Computed values

Calculations on orthorhombic Sn3Ge3Si4 (Imm2) (uniaxial strain ε = +1.5% along [010]) with PBEsol+SOC yield a volume of 25.1 Å³/atom.

With DFT-LDA, we obtain for monoclinic cadmium manganese selenide (CdMnSe2) (Cm) a net magnetic moment of 0.00 μB/atom.

Calculations on orthorhombic lanthanum lutetium aluminum oxide (La2LuAl3O9) (Cmmm) with DFT (PBE) yield a longest distance from La to its first shell of neighbours of 2.788 Å.

Calculations on hexagonal niobium phosphide (P63/mmc) with MS2 yield a volume of 16.2 Å³/atom.

In the lab, BaS (Fm-3m) shows a band gap of 4.0 eV. Calculations on rock-salt barium sulfide with HSE03 yield a theoretical band gap of 2.88 eV.

Calculations on LiRhAl2 (Fm-3m) (on the lattice of LiRhGa2) with PET-OMAD-S (machine-learned potential) yield a bulk modulus of 115 GPa.

Calculations on monoclinic W3Ag intermetallic (P2/m) with DFT (r2SCAN) yield a density of states within about 0.2 eV of the Fermi level of 0.673 states/eV per atom.

Calculations on monoclinic iron nickel platinum boride (Fe2NiPtB4) (Pm) with DFT (PBEsol) yield a density of states within about 0.2 eV of the Fermi level of 0.362 states/eV per atom, a spin polarisation near the Fermi level of -30.94 % and a largest spin moment on one atom of 0.440 μB.

With MACE-MPA-0 (machine-learned potential), we obtain for rhombohedral hafnium tantalum niobium carbide (HfTa2NbC4) (R3m) a bulk modulus of 344 GPa.

With DFT (PBE), we obtain for cubic barium zirconium ruthenium oxide (Ba2ZrRuO6) (Fm-3m) a net magnetic moment of 0.20 μB/atom.

With Tersoff (force field), we obtain for 27R-silicon carbide (uniaxial strain ε = -0.75% along [1-100]) an energy relative to the unstrained cell of 0.822 meV/atom and a uniaxial stress, positive in tension of -3.392 GPa.

With WC, we obtain for rhombohedral cadmium zinc oxide (CdZnO2) (R3m) (uniaxial strain ε = +1% along [0001]) a theoretical band gap of 0.00 eV.

Experiment gives unstrained MgO (NaCl type, Fm-3m) a band gap of 8.0 eV. With HSE06@PBE, we obtain for h-magnesium oxide (P63/mmc) (uniaxial strain ε = +1.5% along [0001]) a theoretical band gap of 4.79 eV.

With MACE-MPA-0 (machine-learned potential), we obtain for trigonal CoAgSn2 intermetallic (P-3m1) a bulk modulus of 75 GPa.

With PET-OMat-S (machine-learned potential), we obtain for trigonal tantalum tin selenide (TaSn2Se6) (P-3m1) (remark: doubtful: it includes the strain energy of another functional's geometry) a formation energy of -0.43 eV/atom.

With MACE-MPA-0 (machine-learned potential), we obtain for CaZn5O6 (Cm) a formation energy of -1.77 eV/atom.

With DFT (PBE), we obtain for tetragonal RuCoSnAl intermetallic (P4mm) (+1% (001) biaxial strain) a strain normal to the (001) plane of -0.715 %.

Calculations on rhombohedral NiCu2Al intermetallic (R-3m) with DFT (PBEsol) yield a density of states within about 0.2 eV of the Fermi level of 0.604 states/eV per atom and a mean Fermi velocity of 4.374 10⁵ m/s.

With DFT-LDA, we obtain for LuZn3PAs2 (P-6m2) a theoretical band gap of 0.62 eV.

In experiments on unstrained ScAlO3 (Pnma), the volume is 9.30 Å³/atom (diffraction). With rigid-ion Morse (force field), we obtain for rhombohedral scandium aluminate (R3c) (-1.6% (0001) biaxial strain) a volume of 9.8 Å³/atom.

Calculations on hexagonal Na6SbBi (P-6m2) (uniaxial strain ε = -0.5% along [1-100]) with DFT (PBE) yield a mean transverse strain of 0.113 %.

Calculations on monoclinic Hf2Ti3CN4 (C2/m) with PET-OMat-S (machine-learned potential) yield a volume of 10.7 Å³/atom.

With DFT (PBE), we obtain for rhombohedral lithium tantalum niobium oxide (Li2TaNbO6) (R3) (+2% (0001) biaxial strain) a strain normal to the (0001) plane of -1.059 %.

Calculations on eulytine (bismuth orthosilicate) (+1.6% axial strain along [001] at fixed cross-section) with DFT (PBEsol) yield a mean distance to the nearest neighbour of 1.758 Å, a shortest distance from Bi to its first shell of neighbours of 2.186 Å and a longest distance from Bi to its first shell of neighbours of 2.199 Å.